Formula & Symmetry & System & Functional & Result & experiment \\
\hline
wolframite-type MgMoO$_4$ & - & - & r²SCAN & average volume per atom 10.9 Å³ per atom & MgMoO4 (C2/m): volume 13.23 Å³/atom (293 K, diffraction) \\
InGa5Te3Se3 & Cm & - & HLE17 & calculated direct gap E$_g$,dir 1.483 eV & - \\
Ca3STe2 & I4/mmm & - & PBEsol+D3 & calculated direct gap E$_g$,dir 1.770 eV & - \\
InAl2P3 & I-4m2 & +1% uniaxial strain along [001] & r²SCAN & E$_{strain}$ 0.552 meV per atom; stress along the uniaxial loading direction (positive for tension) 0.823 GPa & - \\
rhombohedral CdGaAsSe & R3m & - & TPSS & calculated direct gap E$_g$,dir 0.160 eV & - \\
orthorhombic GaAlPSb & Pmm2 & - & SCAN0 & calculated direct gap E$_g$,dir 1.833 eV & - \\
tetragonal Ti$_4$NiCu & P4/mmm & - & PBEsol & E$_{form}$ -0.22 eV atom⁻¹ & - \\
tetragonal Cd$_4$HgSeTe$_4$ & I$\bar{4}$ & -1.2% uniaxial strain along [110] & r²SCAN & average volume per atom 33.8 Å³ per atom & - \\
D022 NbAl$_3$ & - & - & PBEsol & average volume per atom 15.7 Å³ per atom & - \\
hexagonal Zr$_2$N$_2$Te & P6$_3$/mmc & at 10 GPa & AM05 & DOS within ~0.2 eV of E$_F$ 0.099 states/eV per atom & - \\
Ag2Ni3As & R-3m & - & MACE-MPA-0 (machine-learned potential) & E$_{form}$ 0.00 eV atom⁻¹ & - \\
triclinic Zn$_2$SiSeS$_3$ & P1 & - & PET-OMAD-S (machine-learned potential) & E$_{form}$ -0.70 eV atom⁻¹ & - \\